First-principles data

Formula & Space group & Case & Method & Formation energy [eV/atom] & experiment \\
\hline
Mn$_{3}$O$_{12}$Sr$_{3}$W$_{2}$ & P1 & - & r²SCAN+U & -2.60 & - \\
Lu$_{2}$Pb$_{2}$Tl & I4/mmm & - & DFT-r2SCAN & -0.23 & - \\
Ta4Be2C3N3 & R-3m & - & DFT-r2SCAN & -0.85 & - \\
GaPtTi & P6$_{3}$/mmc & - & DFT-r2SCAN & -0.89 & - \\
Cr$_{3}$KS$_{8}$V$_{2}$ & C2/m & - & DFT-r2SCAN & -1.20 & - \\
antiperovskite Sr3SnO & Pm-3m & no spin & DFT-r2SCAN & -1.70 & - \\
ClPdS & C2/m & - & r²SCAN+rVV10 & -0.55 & - \\
F$_{6}$Pb$_{2}$RbTl & P4mm & - & HSEsol & -2.26 & - \\
orthorhombic AlCrO2(OH)2 & No. 26 & - & DFT-PBE & -1.93 & - \\
CoCrO$_{5}$Sr$_{2}$ & Ima2 & - & r²SCAN+U & -2.44 & - \\
Se & R-3 & - & r²SCAN+rVV10 & 0.03 & Se (amorphous, vitreous): formation enthalpy 5 kJ/mol (298 K) \\
BaF$_{4}$Zn & I4/mcm & - & DFT-PBE & -3.04 & - \\
Al$_{2}$LaOs$_{2}$ & I4/mmm & - & DFT-r2SCAN & -0.28 & - \\
GdPbPt$_{6}$ & Fm-3m & - & DFT-r2SCAN & -0.53 & - \\
BaFSe & C2/m & - & r²SCAN+rVV10 & -2.92 & - \\
BaCsNpO$_{6}$Zr & P4/nmm & - & DFT-r2SCAN & -3.18 & - \\
AgBiO$_{8}$Se$_{2}$ & I-4 & - & DFT-HSE06 & -0.69 & - \\
Ir$_{2}$SiSnSr & P4/nmm & - & DFT-r2SCAN & -0.73 & - \\
BiISe & R3m & - & HSE06+D3 & -0.44 & BiISe (Pnma): formation enthalpy -103 kJ/mol, or -0.355 eV per atom (at 298 K, by electromotive force measurements) \\
YPd2B2C & I4/mmm & - & DFT-r2SCAN & -0.55 & - \\
MgAl2Ge2 & P-3m1 & - & DFT-r2SCAN & -0.13 & - \\
GdFeNi4Si3 & P4/mmm & - & DFT-r2SCAN & -0.62 & - \\
CoCr$_{4}$O$_{10}$ & P4$_{2}$/mnm & - & r²SCAN+U & -1.84 & - \\
CoIr$_{4}$Ta & Amm2 & - & DFT-PBE & -0.29 & - \\
B$_{6}$Ce$_{5}$Fe$_{2}$ & R-3m & - & DFT-r2SCAN & -0.39 & - \\
Eu2AgAuSb2 & P-6m2 & - & DFT-r2SCAN & -0.92 & - \\
SbSe$_{3}$SnTl & P-1 & - & r²SCAN+rVV10 & -0.41 & - \\
BeRe$_{2}$Si$_{3}$ & P4mm & - & DFT-r2SCAN & -0.42 & - \\
C$_{2}$NNb$_{3}$ & P-3m1 & - & DFT-r2SCAN & -0.80 & - \\
F$_{3}$LiMn & P2$_{1}$ & - & DFT-r2SCAN & -2.97 & - \\
CoH$_{4}$Li$_{5}$Mn$_{2}$P$_{2}$ & Fmmm & - & DFT-r2SCAN & -0.44 & - \\
CLaOs & P4$_{2}$/mmc & - & DFT-PBE & -0.03 & - \\